{"formula": "Na3Au(S2O3)2·2H2O", "sg": "P21/c, No. 14", "xc": "r²SCAN", "volume [Å³ per atom]": 13.8}
{"formula": "La2Ni4Ge3As", "sg": "P4mm", "xc": "r²SCAN", "volume [Å³ per atom]": 17.3}
{"formula": "C6H12N2O8S2", "sg": "P-1", "xc": "r²SCAN+rVV10", "volume [Å³ per atom]": 9.4, "lab value": "volume 9.62 Å³/atom (100 K, diffraction)"}
{"formula": "Ba2HfTcO6", "sg": "Fm-3m, No. 225", "xc": "r²SCAN", "volume [Å³ per atom]": 13.8}
{"formula": "C12H28N2O4Pd", "sg": "P-1", "xc": "r²SCAN+rVV10", "volume [Å³ per atom]": 8.5, "lab value": "volume 9.41 Å³/atom (293 K, diffraction)"}
{"formula": "Zr2Nb4Au3C3", "sg": "C2/c", "xc": "r²SCAN", "volume [Å³ per atom]": 15.6}
{"formula": "Ba4Sr2Ca3", "sg": "P-1, No. 2", "xc": "r²SCAN", "volume [Å³ per atom]": 55.7}
{"formula": "orthorhombic perovskite EuRhO3", "xc": "r²SCAN", "volume [Å³ per atom]": 11.9, "lab value": "volume 11.71 Å³/atom (294 K, diffraction)"}
{"formula": "RbAg3GeS4", "sg": "P21/m", "xc": "r²SCAN+rVV10", "volume [Å³ per atom]": 24.5}
{"formula": "Sr2FeAsO6", "sg": "Fm-3m, No. 225", "xc": "r²SCAN+U", "volume [Å³ per atom]": 11.4}
{"formula": "YGaGe", "sg": "Cc, No. 9", "xc": "r²SCAN", "volume [Å³ per atom]": 20.7}
{"formula": "VWCr2", "sg": "Fm-3m, No. 225", "xc": "r²SCAN", "volume [Å³ per atom]": 13.2}